Computed values

| Compound | Space group | Theory | Atomic volume [Å³ per atom] | lab value |
|---|---|---|---|---|
| fcc Pt | - | DFT (PBEsol) | 15 | volume 15.09 Å³/atom (diffraction) |
| SiC | P-6m2 | RPBE | 9 | SiC (R3m): volume 10.35 Å³/atom (diffraction) |